Computed values

We ran r²SCAN0 on CsMnBr$_3$ [P6$_3$/mmc] and found that its isotropic shear modulus is 5.75 GPa, its isotropic Young's modulus is 15.3 GPa, its isotropic Poisson's ratio is 0.331, its elastic constant C11 is 27.8 GPa, its elastic constant C12 is 9.5 GPa and its elastic constant C13 is 5.0 GPa.

Experiment gives CdSiP2 (I-42d) a band gap of 2.2 eV. When chalcopyrite CdSiP$_2$ is calculated with HSE06+D3, the theoretical band gap is 1.93 eV.

When A15 Nb$_3$Al is calculated with GGA-PBEsol, the net magnetic moment is 0.00 μB per atom.

We ran GGA-PBE on Na$_3$Sn$_2$ClF$_6$ [R$\bar{3}$c] and found that its volume is 18.4 Å³ per atom.

In the lab, HfC (Fm-3m) shows a shear modulus of 179 GPa (rock salt), a Young's modulus of 424 GPa (rock salt), a Poisson's ratio of 0.18 (298 K), a C11 of 500 GPa and a C12 of 114 GPa (B1 NaCl, 298 K). When rock salt HfC is calculated with optB86b-vdW, the isotropic shear modulus is 188 GPa, the isotropic Young's modulus is 450 GPa, the isotropic Poisson's ratio is 0.199, the elastic constant C11 is 536 GPa, the elastic constant C12 is 105 GPa and the elastic constant C13 is 105 GPa.

In the lab, YCu2 (Imma) shows a = 4.308, b = 6.891, c = 7.303 Å (diffraction, on the paper's own axes). We ran MS2 on YCu$_2$ [Imma] and found that its lattice constant a is 4.252 Å, its lattice constant b is 6.814 Å and its lattice constant c is 7.220 Å.

Measurements on PbBi2S4 (Pnma) find a = 11.742, b = 4.081, c = 14.522 Å (diffraction, on the paper's own axes). When PbBi2S4 [Pnma] is calculated with RPBE (remark: it relaxed far from the starting structure), the lattice constant a is 12.932 Å, the lattice constant b is 4.104 Å and the lattice constant c is 15.217 Å.

We ran r²SCAN+D4 on BaMnO$_3$ [P6$_3$mc] (remark: the highest polar mode's) and found that its TO phonon at Γ is 615 cm⁻¹.

Experimentally, Sr2SnSe5 (P21212) has a = 12.028, b = 16.541, c = 8.611 Å (293 K, diffraction, on the paper's own axes). When Sr$_2$SnSe$_5$ [P2$_1$2$_1$2] is calculated with r²SCAN+D3, the lattice constant a is 12.103 Å, the lattice constant b is 16.561 Å and the lattice constant c is 8.604 Å.

When C15 ZrMo$_2$ is calculated with optB88-vdW, the elastic constant C33 is 253 GPa, the elastic constant C44 is 60.4 GPa and the elastic constant C66 is 60.4 GPa.

As measured, NaF (Fm-3m) has a cohesive energy of 3.96 eV per atom (NaCl type). When B1 NaF is calculated with r²SCAN, the cohesive energy is 3.93 eV per atom.

When La2O2S (P-3m1) is measured, a = 4.051, c = 6.943 Å (A-type rare earth oxide). When hexagonal La$_2$O$_2$S is calculated with vdW-DF3-opt2, the lattice constant a is 4.037 Å and the lattice constant c is 6.914 Å.